Computed values

niobium dioxide (NbO2) (Pa-3) | r2SCAN | volume 10.8 Å³ per atom [expt.: NbO2 (I41/a): volume 11.68 Å³/atom (diffraction)]
AlCr (Fd-3m), +3% biaxial strain in (110), no Poisson relaxation | HSE06 | computed band gap 0.39 eV
Mn4MgS4Te (I-4m2) | PBEsol+SOC | net magnetic moment 1.96 μB per atom
NbVMo4 (P21/m), +1.2% biaxial strain in the (001) plane | HSE06 | computed band gap 0.00 eV
potassium hexachlorocadmate (K4CdCl6) (R-3c), (0001) biaxial strain, ε = -3% | PBEsol | volume 26.9 Å³ per atom [expt.: unstrained K4CdCl6 (R-3c): volume 28.41 Å³/atom (diffraction)]
copper aluminum ditelluride (CuAlTe2) (Pmn2_1) | r2SCAN | hole mass (harmonic mean over directions) 0.428 m_e
Hg2SrBaSb2 (P-3m1) | SCAN | computed band gap 0.00 eV
C7H3ClN2O2 (P-1), (001) biaxial strain, ε = +0.75% | r2SCAN+rVV10 | volume 12.1 Å³ per atom [expt.: unstrained C7H3ClN2O2 (P-1): volume 12.91 Å³/atom (294 K, diffraction)]
C8H6F4 (P-1) | r2SCAN+D3(BJ) (remark: doubtful) | hole mass (harmonic mean over directions) 5.373 m_e
Cd4MgS3Te2 (Cm) | MACE-MPA-0 (machine-learned potential) | volume 29.6 Å³ per atom
AuAlSe2 (R-3m) | HSE06 | formation energy -0.65 eV per atom
Sn3Ge3C2 (R3m) | r2SCAN | density 6.374 g/cm³ | mean distance to the nearest neighbour 2.254 Å | lattice constant a 3.210 Å | lattice constant c 52.36 Å | mean distance from the C site to its 4 nearest neighbours 2.035 Å
C (Fd-3m) | r2SCAN | energy relative to the C2/m structure -229.7 meV/atom
B5PAs3Sb (R3m), (0001) biaxial strain, ε = +0.5% | r2SCAN | hole mass (harmonic mean over directions) 0.274 m_e | energy relative to the unstrained cell 0.738 meV/atom | mean in-plane stress, positive in tension 1.745 GPa
Ir5InAl4 (P4/mmm) | PBEsol | elastic constant C33 337.8 GPa | elastic constant C44 108.1 GPa | Poisson's ratio (Hill average) 0.294 | longitudinal speed of sound in a polycrystal 5.197 km/s | transverse speed of sound in a polycrystal 2.805 km/s | elastic Debye temperature 386.6 K
Zr2SrBaO6 (R3m), P = 5 GPa | PBEsol | volume 14.0 Å³ per atom